First-principles data

Task: estimate the GLLB-SC result for TiGeSiO6 (space group P2) (-1% uniaxial strain along [010]) (remark: doubtful).
Answer: hole effective mass mh* harmonically averaged over directions 3.098 m0

Task: estimate the DFT (PBE) result for LuNi2P2C (space group I4/mmm).
Answer: E_form -0.51 eV/atom

Q: What does DFT (PBE) give for La2CoNi (space group R3m) (at 6 GPa)?
A: The volume is 22.3 Å³ per atom.

Task: estimate the Tersoff (force field) result for ordered Si0.5Ge0.5 (space group Cc) (-3% biaxial strain in the (010) plane).
Answer: volume 20.3 Å³ per atom

Q: What does DFT (PBE) give for a sheet of Mo3WSSe7 (-1% biaxial strain in its plane)?
A: The computed Eg is 1.52 eV.

Q: What does Stillinger-Weber (force field) give for ordered Zn0.2Hg0.8S (space group I-4m2)?
A: The volume is 24.0 Å³ per atom.

Q: What does PET-MAD-S 1.6 (machine-learned potential) give for PbSnSi (space group P3m1)?
A: The compression modulus is 44 GPa.

Task: estimate the hybrid DFT (HSE06) result for Ti3WSe4Te4 (space group P3m1) (on the lattice of WMo3Se4Te4).
Answer: computed Eg 0.00 eV

Task: estimate the MACE-MPA-0 (machine-learned potential) result for ZnMg2S3 (space group Immm).
Answer: volume 17.3 Å³ per atom

Task: estimate the rev-vdW-DF2 result for HfSi4C3Ge2 (space group R3m).
Answer: volume 14.3 Å³ per atom

Task: estimate the DFT (PBEsol) result for SnPb3STe3 (space group P4/mmm) (+1% biaxial strain in the (001) plane).
Answer: cell length a 4.486 angstrom, c 12.54 angstrom, crystallographic density Dx 7.598 g/cc, average nearest-neighbour interatomic distance 3.062 angstrom, distance from lead to the closest atom in its first coordination shell 2.947 angstrom and maximum distance from Pb to its first-shell neighbors 3.324 angstrom

Task: estimate the mBJ result for SnAl2SrO6 (space group I-42m).
Answer: computed Eg 2.35 eV

Task: estimate the DFT (PBE) result for AlInAsSb (space group Pmm2) (+1% biaxial strain in the (001) plane).
Answer: volume 29.8 Å³ per atom

Task: estimate the DFT (PBE) result for CuGaPCl (space group I212121) (-1.5% biaxial strain in the (001) plane, other dimensions held).
Answer: me* 0.18 m0

Q: What does DFT-LDA give for fcc iron (space group Fm-3m) (remark: not the ground state; doubtful: it includes the strain energy of another functional's geometry)?
A: The total energy relative to the hexagonal close-packed (A3) phase is 134.5 meV/atom.

Task: estimate the DFT (PBEsol) result for ordered Ba0.5Sr0.5F2 (space group P4/nmm) (+1% biaxial strain in the (001) plane).
Answer: energy difference ΔE with respect to the unstrained lattice 0.878 meV/atom and average in-plane stress (σxx + σyy)/2 (tensile > 0) 1.114 GPa

Q: What does DFT (PBEsol) give for Heusler MnNi2Sn (space group Fm-3m) (+2% uniaxial strain along [110])?
A: The crystallographic density Dx is 9.083 g/cc, the average nearest-neighbour interatomic distance is 2.575 angstrom, the distance from manganese to the closest atom in its first coordination shell is 2.573 angstrom, the maximum distance from Mn to its first-shell neighbors is 2.599 angstrom and the mean transverse normal strain is -0.765 %.

Q: What does PET-OMat-S (machine-learned potential) give for Co2Ta (space group Fd-3m) (-1% biaxial strain in the (111) plane)?
A: The energy difference ΔE with respect to the unstrained lattice is 3.448 meV/atom and the average in-plane stress (σxx + σyy)/2 (tensile > 0) is -4.481 GPa.

Q: What does EAM (force field) give for Ni4PtCo2Fe (space group P-4m2)?
A: The volume is 11.3 Å³ per atom.

Task: estimate the PBE+D3(BJ) result for zirconium pentatelluride (ZrTe5) (space group Cmcm).
Answer: E_form -0.47 eV/atom

Q: What does DFT (r2SCAN) give for ZrCaSi2 (space group Amm2) (+2% biaxial strain in the (001) plane)?
A: The electronic DOS g(EF) is 0.461 states/eV per atom, the mean carrier speed at the Fermi energy is 4.316 10⁵ m/s, the energy difference ΔE with respect to the unstrained lattice is 10.95 meV/atom and the average in-plane stress (σxx + σyy)/2 (tensile > 0) is 4.217 GPa.

Task: estimate the PET-MAD-S 1.6 (machine-learned potential) result for Tl2CS (space group R-3m).
Answer: lowest optical-branch frequency at the BZ center (negative for an imaginary mode) -54.67 1/cm

Q: What does MACE-MPA-0 (machine-learned potential) give for ScCu2AlO4 (space group P-3m1)?
A: The E_form is -2.29 eV/atom.

Q: What does SevenNet-0 (machine-learned potential) give for Sn2GeSiO8 (space group C2) (remark: without LO-TO splitting)?
A: The highest-frequency Γ mode without LO–TO splitting is 963 1/cm.

Task: estimate the DFT-LDA result for FeNi3AgAl3 (space group P4mm).
Answer: density of states N(E) averaged over approximately EF ± 0.2 eV 0.592 states/eV per atom

Task: estimate the PBE+D3(BJ) result for ordered Hf0.5Zr0.5Cl4 (space group P2) (at 2 GPa).
Answer: volume 24.5 Å³ per atom

Task: estimate the DFT (PBE) result for a sheet of InGe2SbS5 (+1.2% biaxial strain in its plane).
Answer: energy difference ΔE with respect to the unstrained lattice 2.332 meV/atom and avg. in-plane σ2D (tension > 0) 2.104 N/m

As measured, VZrF6 (Fm-3m) has a volume of 16.74 Å³/atom (diffraction).
Task: estimate the DFT (r2SCAN) result for VZrF6 (space group Fm-3m).
Answer: volume 16.9 Å³ per atom

Q: What does DFT (PBEsol) give for FeCdMg2O4 (space group P4/mmm) (at 7.5 GPa)?
A: The density of states N(E) averaged over approximately EF ± 0.2 eV is 0.379 states/eV per atom, the spin polarization P close to the Fermi level is -70.49 % and the maximum local spin moment is 2.731 Bohr magnetons.

Q: What does MACE-MPA-0 (machine-learned potential) give for NiCoRu (space group I4mm)?
A: The GH is 120.9 GPa, the modulus of elasticity (Hill average) is 308.0 GPa, the C11 is 387.8 GPa, the C12 is 123.4 GPa, the C13 is 170.2 GPa and the C33 is 340.4 GPa.

Q: What does hybrid DFT (HSE06) give for Pb6SeS2Te3 (space group P31m)?
A: The computed smallest valence-to-conduction band gap at the same k-point is 1.448 eV.

Q: What does MACE-MPA-0 (machine-learned potential) give for SnMg4SiO8 (space group P2/m)?
A: The volume is 10.4 Å³ per atom.